We ran r²SCAN+rVV10 on Ba2Pd2Bi (space group C2/c) and found that its volume is 28 Å³ per atom. When RbPaNpO6 (space group Imma) is calculated with r2SCAN, the volume is 19 Å³ per atom. When MnRuSi2 (space group P4/mmm) is calculated with r2SCAN, the volume is 11 Å³ per atom. When In2NpCl3F3 (space group Amm2) is calculated with r2SCAN, the volume is 22 Å³ per atom. We ran r2SCAN on L12 Co3Pt and found that its volume is 12 Å³ per atom. When YMnGeO5 (space group P-1) is calculated with r²SCAN+U, the volume is 12 Å³ per atom. When ZrW2Mn9 (space group R-3m) is calculated with r2SCAN, the volume is 14 Å³ per atom. We ran r2SCAN on Y3MgPd2CuAl2 (space group Amm2) and found that its volume is 20 Å³ per atom. When Sc7Al3 (space group Immm) is calculated with r2SCAN, the volume is 22 Å³ per atom. When ordered TlBr0.5Cl0.5 (space group Fm-3m) is calculated with r²SCAN+rVV10, the volume is 29 Å³ per atom. We ran r2SCAN on Ti3Pd4Zn4 (space group Immm) and found that its volume is 15 Å³ per atom. We ran r2SCAN on Ba5ZnGa2 (space group I4/mcm) and found that its volume is 41 Å³ per atom. We ran r2SCAN on TiWMn2 (space group P4/mmm) and found that its volume is 13 Å³ per atom. When K4Pm3AcO8 (space group R-3m) is calculated with r2SCAN, the volume is 18 Å³ per atom. When RaPbBr4 (space group P4/mmm) is calculated with r²SCAN+rVV10, the volume is 36 Å³ per atom. When C8H10CdK2N2 (space group C2/c) is calculated with r²SCAN+rVV10, the volume is 13 Å³ per atom. Experiment gives it a volume of 14.43 Å³/atom (170 K, diffraction). We ran r2SCAN on Ti5Mn4Fe (space group P4/mmm) and found that its volume is 14 Å³ per atom. When Pt2MnGe (space group Cmcm) is calculated with r2SCAN, the volume is 16 Å³ per atom. We ran r2SCAN on CuAmOSe (space group P4/nmm) and found that its volume is 17 Å³ per atom. We ran r2SCAN on Ir5CuGa6 (space group P2/m) and found that its volume is 14 Å³ per atom. We ran r2SCAN on Mg3ZnAl3Ge2 (space group P-62m) and found that its volume is 18 Å³ per atom. We ran r²SCAN+U on CaCrO(PO4) (space group C2/c) and found that its volume is 11 Å³ per atom. We ran r²SCAN+rVV10 on C16H10Cl4O6Zn (space group P-1) and found that its volume is 12 Å³ per atom. We ran r2SCAN on Y2RhIr3 (space group R-3m) and found that its volume is 18 Å³ per atom. When Cs2CuBr2Cl2 (space group Cmce) is calculated with r²SCAN+rVV10, the volume is 33 Å³ per atom. We ran r²SCAN+U on La2CuRhO6 (space group P-1) and found that its volume is 12 Å³ per atom. When C6H2N2S2 (space group P-1) is calculated with r²SCAN+rVV10, the volume is 13 Å³ per atom. When it is measured, the volume is 14.27 Å³/atom (296 K, diffraction). We ran r2SCAN on Y3ZrIn4 (space group P4/mmm) and found that its volume is 25 Å³ per atom. When Sc5MnIr6 (space group Immm) is calculated with r2SCAN, the volume is 16 Å³ per atom. When Ca8Ir2Zn (space group Cm) is calculated with r2SCAN, the volume is 30 Å³ per atom. We ran r2SCAN on AgNbS4 (space group P1) and found that its volume is 23 Å³ per atom. When P (space group Imma) is calculated with r2SCAN, the volume is 16 Å³ per atom. In the lab, P (Cmce) shows a volume of 19.03 Å³/atom (293 K, diffraction).